DFT results

PbZnSSe (P6_3mc) by rev-vdW-DF2 => CBM effective mass 0.29 m0
YAlO3 (R32), at 6 GPa by r²SCAN => mean atomic volume 11.0 Å³ per atom [observed: YAlO3 (P63/mmc) at ambient pressure: volume = 12.34 Å³/atom (diffraction)]
ordered Mg0.5Zn0.5O (P-4m2) by GGA-PBEsol => ΔEf -2.05 eV/atom
B2 CoFe (Pm-3m) by DFT-LDA (remark: doubtful) => Fermi-surface average of vF 3.148 10⁵ m/s
TiNb2CN2 (I4mm) by MACE-MPA-0 (machine-learned potential) => ΔEf -1.10 eV/atom
VIrSi2 (Pmc2_1), -2% biaxial strain in the (001) plane by GGA-PBEsol => calculated bandgap 0.00 eV
Cd2Bi2S4IBr (Cm), +2.4% biaxial strain in the (001) plane by optB88-vdW => CBM effective mass 0.33 m0
WS2, sheet by rSCAN => electron affinity (EA) 4.04 eV
cubic HfO2, at 4 GPa by WC => calculated bandgap 3.72 eV [observed: HfO2 (phase not stated) at ambient pressure: band gap = 5.68 eV]
CuGe3Te4 (Cmmm), +0.8% uniaxial strain along [001] by DFT-LDA => mean atomic volume 23.7 Å³ per atom
zincblende ZnS (F-43m) by PET-OMat-S (machine-learned potential) => ΔE relative to P63mc (form 1) -0.29 meV atom⁻¹
L11 NiCu by GGA-PBE => mean density of states in a window of roughly ±0.2 eV centred on EF 0.910 states/eV per atom, Fermi-surface average of vF 3.307 10⁵ m/s
AlTaO4 (Cmc2_1) by r²SCAN => lattice constant a 3.600 angstrom, lattice parameter b 16.00 angstrom, c-axis length 4.941 angstrom, mass per unit volume 6.345 g/cm3, avg. NN distance rNN 1.833 angstrom, d_min(Al–first shell) 1.790 angstrom [observed: AlTaO4 (alumotantite, Pbcn): density = 7.47 g/cm³]
BaCaZr2O6 (Amm2) by GGA-PBE => mass per unit volume 5.107 g/cm3, avg. NN distance rNN 2.167 angstrom, lattice constant a 8.349 angstrom, lattice parameter b 5.900 angstrom, c-axis length 6.018 angstrom
CuGaO2 (Cmc21), at 10 GPa by PET-OMat-S (machine-learned potential) => mean atomic volume 11.1 Å³ per atom [observed: CuGaO2 (R-3m) at ambient pressure: volume = 11.32 Å³/atom (diffraction)]
InLiH2F2 (R3m) by SevenNet-l3i5+D3(BJ) (machine-learned potential) => mean atomic volume 12.0 Å³ per atom
TlAg2I3 (Cmcm) by HSE06@PBE => calculated bandgap 2.94 eV
Ta2Ru2Ni3Si8 (R3m) by GGA-PBEsol => mean atomic volume 14.6 Å³ per atom
Ti2InN (P6_3/mmc) by MACE-MPA-0 (machine-learned potential) => ΔEf -1.12 eV/atom
CdZn5O6 (Cm) by GGA-PBE => ΔEf -1.33 eV/atom
ordered In0.5Ga0.5Se (P4/mmm), +4.5% biaxial strain in the (001) plane, other dimensions held by PET-OMAD-S (machine-learned potential) => frequency of the lowest Γ-point optical mode (negative values denote imaginary frequencies) -40.49 cm⁻¹
ordered Si0.5Ge0.5 (Cm) by Tersoff (force field) => incompressibility 86 GPa
B33 CuZr, +1.5% biaxial strain in the (100) plane by PET-OMat-S (machine-learned potential) => strain energy 3.923 meV atom⁻¹, average in-plane stress (tensile positive) 2.604 GPa
Ge3Br2I4 (P-3m1) by optB88-vdW => incompressibility 18 GPa
Sn3Zn2CdS3Se3 (P31m) by GGA-PBEsol => calculated lowest direct bandgap 0.742 eV
24R-SiC (R3m) by HSE => calculated lowest direct bandgap 3.858 eV [observed: SiC (3C, F-43m): smallest direct gap = 5.8 eV (X5v-X1c critical point transition, assigned with band calculation, reflectivity)]
BN (P6_3/mmc), +2% biaxial strain in the (0001) plane by vdW-DF-cx => mean atomic volume 9.2 Å³ per atom [observed: unstrained BN (P63/mmc): volume = 9.04 Å³/atom (diffraction)]
CrFeCu4Ge2 (R-3m) by PET-OMat-S (machine-learned potential) => frequency of the lowest Γ-point optical mode (negative values denote imaginary frequencies) 37.57 cm⁻¹
GaAl4PAs4 (R3m) by r²SCAN => frequency of the lowest Γ-point optical mode (negative values denote imaginary frequencies) 53.03 cm⁻¹, ⟨ε∞⟩ 8.558, directionally averaged long-wavelength refractive index 2.925
HgZn2S3 (P3m1), +1% biaxial strain in the (0001) plane by PET-MAD-S 1.6 (machine-learned potential) => mean atomic volume 21.9 Å³ per atom
Ti6BSn2 (P-62m) by PET-OMat-S (machine-learned potential) => elastic stiffness constant C44 82.62 GPa
chalcopyrite MgSiAs2 by SevenNet-0 (machine-learned potential) => mean atomic volume 24.1 Å³ per atom